First-principles data

Q: What does r2SCAN+D3(BJ) give for tetragonal Rb2CdF2Cl2 [P4/mmm]?
A: The ρ is 3.530 g/cm3, the average distance from each atom to its closest neighbor is 2.568 Å, the a is 4.557 Å, the c-axis length is 8.886 Å and the mean distance between the rubidium site and the 8 closest atoms is 3.143 Å.

Task: estimate the PBEsol result for rhombohedral ordered MgSe0.2Te0.8 [R3m].
Answer: ρ 3.705 g/cm3, average distance from each atom to its closest neighbor 2.718 Å, a 4.480 Å, c-axis length 54.98 Å and mean distance between the magnesium site and the 4 closest atoms 2.747 Å

Task: estimate the r2SCAN result for SnAl2HfO6 [P4/mmm].
Answer: ρ 7.407 g/cm3, average distance from each atom to its closest neighbor 1.977 Å, a 3.672 Å, c-axis length 7.433 Å and mean distance between the tin site and the 12 closest atoms 2.737 Å

Q: What does PBE give for trigonal ordered Mg0.5Cd0.5S0.5Se0.5 [P3m1]?
A: The ρ is 3.898 g/cm3, the average distance from each atom to its closest neighbor is 2.555 Å, the a is 4.212 Å, the c-axis length is 6.871 Å and the mean distance between the cadmium site and the 4 closest atoms is 2.624 Å.

Task: estimate the PBEsol result for orthorhombic Pd3Ag [Cmmm].
Answer: ρ 11.83 g/cm3, average distance from each atom to its closest neighbor 2.745 Å, a 5.497 Å, b-axis lattice constant 7.946 Å, c-axis length 2.745 Å and mean distance between the palladium site and the 12 closest atoms 2.768 Å

As measured, Fe (Im-3m) has a density of 7.86 g/cm³ (pure).
Task: estimate the PBEsol result for cubic iron [Fm-3m] (AFM, alternating (001) planes).
Answer: ρ 8.962 g/cm3 and average distance from each atom to its closest neighbor 2.405 Å

Q: What does r2SCAN give for tetragonal W2Ge3C5 [I-4m2]?
A: The ρ is 8.628 g/cm3, the average distance from each atom to its closest neighbor is 1.990 Å, the a is 3.241 Å, the c-axis length is 23.66 Å and the mean distance between the germanium site and the 4 closest atoms is 1.987 Å.

Task: estimate the PBE+D3(BJ) result for orthorhombic B4N3Sb [Pmm2].
Answer: ρ 3.191 g/cm3, average distance from each atom to its closest neighbor 1.491 Å, a 2.652 Å, b-axis lattice constant 6.501 Å, c-axis length 6.248 Å and mean distance between the antimony site and the 3 closest atoms 2.297 Å

Experimentally, Na2SeO4 (Fddd) has a density of 3.21 g/cm³ (orthorhombic) and a = 6.099, b = 10.163, c = 12.59 Å (diffraction, on the paper's own axes).
Q: What does PBE give for orthorhombic sodium selenate [Fddd]?
A: The ρ is 3.060 g/cm3, the average distance from each atom to its closest neighbor is 1.875 Å, the a is 6.200 Å, the b-axis lattice constant is 10.35 Å, the c-axis length is 12.78 Å and the mean distance between the selenium site and the 4 closest atoms is 1.678 Å.

Q: What does PBEsol give for Fe2CoPdB2 [Cm]?
A: The ρ is 8.728 g/cm3, the average distance from each atom to its closest neighbor is 2.094 Å, the a is 7.157 Å, the b-axis lattice constant is 4.374 Å, the c-axis length is 5.095 Å and the β (conventional cell) is 134.6 deg.

Measurements on In (face-centred tetragonal, I4/mmm) find a density of 7.31 g/cm³ (293 K).
Task: estimate the PBE result for hcp indium.
Answer: ρ 6.870 g/cm3, average distance from each atom to its closest neighbor 3.367 Å, a 3.367 Å, c-axis length 5.653 Å and mean distance between the indium site and the 12 closest atoms 3.399 Å

Task: estimate the PBE+D3(BJ) result for Li2As3 [C2/m].
Answer: ρ 3.712 g/cm3, average distance from each atom to its closest neighbor 2.442 Å, a 6.139 Å, b-axis lattice constant 16.04 Å, c-axis length 4.736 Å and β (conventional cell) 113.7 deg

Q: What does PBE give for Ba2SnPbO6 [Fm-3m] (-2% biaxial strain in the (001) plane)?
A: The ρ is 7.679 g/cm3, the average distance from each atom to its closest neighbor is 2.247 Å, the min. Ba–1NN distance is 2.955 Å, the maximum first-shell Ba–neighbour separation r_max is 3.003 Å and the strain perpendicular to the (001) plane is 1.189 %.

Q: What does PBE give for trigonal In2GaNAs2 [P3m1]?
A: The ρ is 5.474 g/cm3, the average distance from each atom to its closest neighbor is 2.396 Å, the a is 4.015 Å, the c-axis length is 10.07 Å and the mean distance between the nitrogen site and the 4 closest atoms is 2.316 Å.

As measured, GaNi (Pm-3m) has a = 2.887 Å.
Q: What does PBE give for B2 GaNi?
A: The ρ is 8.580 g/cm3, the average distance from each atom to its closest neighbor is 2.527 Å, the a is 2.918 Å and the mean distance between the gallium site and the 8 closest atoms is 2.527 Å.

Q: What does PBEsol give for cubic Ta4Co7Ge6 [Im-3m]?
A: The ρ is 11.67 g/cm3, the average distance from each atom to its closest neighbor is 2.463 Å, the a is 7.649 Å and the mean distance between the tantalum site and the 12 closest atoms is 2.725 Å.